Calculated properties

[HSE03] ordered In0.5Ga0.5N in #33: calculated direct gap E_g,dir = 1.370 eV [lab value: In0.5Ga0.5N (alloy, wurtzite, P63mc): band gap 1.75 eV (film, 295 K, optical absorption)]
[PBE+D3(BJ)] ordered SnS1.75Se0.25 in #6, -1.5% axial strain in the [100] direction: calculated direct gap E_g,dir = 0.815 eV
[HSE06@PBE] Ga2AlAs3 in #119, +1% (001) biaxial strain: calculated direct gap E_g,dir = 1.155 eV
[HSE06] PbCd4Se5 in C2/m: calculated direct gap E_g,dir = 1.703 eV
[r²SCAN+D3(BJ)] AsI3 in #148: calculated direct gap E_g,dir = 2.434 eV
[PBE0@PBE] NaBiHf2O6 in #123, at a pressure of 5 GPa: calculated direct gap E_g,dir = 4.894 eV
[HSE06@PBE] In6P5As in Cm, +2% uniaxial strain along [001]: calculated direct gap E_g,dir = 1.071 eV
[LDA] ordered MoS0.25Se1.25Te0.5 in #6: calculated direct gap E_g,dir = 1.004 eV
[revPBE+D3] GaAlO3 in R3c, -3% uniaxial strain along [0001]: calculated direct gap E_g,dir = 3.716 eV [lab value: GaAlO3 (alloy, R-3c): band gap 6.45 eV (film, XPS energy-loss onset)]
[vdW-DF-cx] ordered Si0.375Ge0.625 in #215, -0.5% (001) biaxial strain: calculated direct gap E_g,dir = 0.489 eV
[HSE06@PBE] Na2TaNbO6 in R-3: calculated direct gap E_g,dir = 4.117 eV
[HSEsol] CsScHf2O6 in #38: calculated direct gap E_g,dir = 5.545 eV
[PBEsol] ordered In0.75Al0.25P0.5As0.5 in #8: calculated direct gap E_g,dir = 0.558 eV
[PBE0] 2H-CuInO2 in P63/mmc, -3.6% biaxial strain in the (0001) plane: calculated direct gap E_g,dir = 3.478 eV
[HSE06@PBE] HgZnIn4O8 in F-43m: calculated direct gap E_g,dir = 1.917 eV
[GW (G0W0 from PBE)] Cs3Bi in #225: calculated direct gap E_g,dir = 1.503 eV
[PBE0@PBE] BN in #194, +1% (0001) biaxial strain: calculated direct gap E_g,dir = 5.554 eV [lab value: BN (hexagonal layered, P63/mmc): smallest direct gap 6.36 eV (film, 300 K, photocurrent excitation spectroscopy)]
[HSE06@PBE] CaRh2O4 in #227: calculated direct gap E_g,dir = 3.046 eV
[GW (G0W0 from PBE)] ordered Si0.5Ge0.5O2 in #65: calculated direct gap E_g,dir = 5.051 eV
[HSE06@PBE] Sn2OH2 in #12: calculated direct gap E_g,dir = 0.787 eV
[PBE] Pb2HfSnO6 in #123: calculated direct gap E_g,dir = 2.394 eV
[r²SCAN+rVV10] Ga6P5As in #156: calculated direct gap E_g,dir = 1.268 eV
[PBE0@PBE] Sr2PbO4 in #55: calculated direct gap E_g,dir = 3.555 eV [lab value: optical gap 1.75 eV (roughly, at room temperature, by diffuse reflectance, on a powder)]
[PBE] In3Ga2AlN6 in #8, at a pressure of 8 GPa: calculated direct gap E_g,dir = 0.750 eV